CuZr6Te2 in P-62m; r²SCAN; E_form: -0.60 eV atom⁻¹
Mg4HgS2Te3 in R3m; GGA-PBEsol; E_form: -0.85 eV atom⁻¹
AgLa3O6 in P2/m; vdW-DF2; E_form: -3.08 eV atom⁻¹
Sr2HfVO6 in P-1; PBE+U; E_form: -3.36 eV atom⁻¹
ZrTaCoNi3 in Cm, Cm order with 42% unlike pairs; SevenNet-0 (machine-learned potential); E_form: -0.31 eV atom⁻¹
AgLaF4 in P4/mmm; WC; E_form: -2.99 eV atom⁻¹
Zn3Hg2S2Se3 in Imm2; HSE; E_form: -0.65 eV atom⁻¹
VTi3O8 in C222; LDA (remark: doubtful: it includes the strain energy of another functional's geometry); E_form: -3.38 eV atom⁻¹
InAg2Ca3 in P4/mmm; GGA-PBEsol; E_form: -0.36 eV atom⁻¹
In9AuNi5 in P31m; GGA-PBEsol; E_form: -0.18 eV atom⁻¹
WCoNi2Al4 in P4/mmm; HSE (remark: doubtful: it includes the strain energy of another functional's geometry); E_form: -0.39 eV atom⁻¹
LuScTa2O8 in P2; MACE-MPA-0 (machine-learned potential); E_form: -3.42 eV atom⁻¹
Pt3IrZr2Si4 in P-4m2; PET-OMat-S (machine-learned potential); E_form: -0.93 eV atom⁻¹
CaAg6Sb2 in P4/mmm; r2SCAN+SOC; E_form: -0.19 eV atom⁻¹
Pt2RhAl3 in P4/mmm; PET-OMAD-S (machine-learned potential); E_form: -0.99 eV atom⁻¹
C4H4I2HgN2 in C2/c; HSE06+D3(BJ); E_form: -0.07 eV atom⁻¹
Pt6Ag3Ni2Co in Pm; SevenNet-0 (machine-learned potential); E_form: 0.03 eV atom⁻¹
PtBa4SeI2 in P2/m; r²SCAN; E_form: -1.72 eV atom⁻¹
Hf6SiGe5 in C2; r²SCAN; E_form: -0.70 eV atom⁻¹
BaGe6 in Cmcm; HSE; E_form: -0.15 eV atom⁻¹
TiMnO3 in R3c; r²SCAN (remark: not the ground state); E_form: -2.83 eV atom⁻¹; vs lab value: TiMnO3 (R-3): formation enthalpy -1359 kJ/mol (298 K, Kubaschewski's thermochemical tables)
CuAsSe4 in C2/c; MS-B86bl (remark: doubtful: it includes the strain energy of another functional's geometry); E_form: 0.10 eV atom⁻¹
Hf2ScAs in Cmcm; WC (remark: doubtful: it includes the strain energy of another functional's geometry); E_form: -0.66 eV atom⁻¹
Ni3Pt2Ru3Mn2 in P4/mmm; PET-OMat-S (machine-learned potential); E_form: 0.04 eV atom⁻¹